C12H18N4O6U (P-1): calculated and measured properties

Volume. Calculations give 9.44 Å³/atom with r2SCAN+rVV10. Measurements give 9.92 Å³/atom (173 K, diffraction).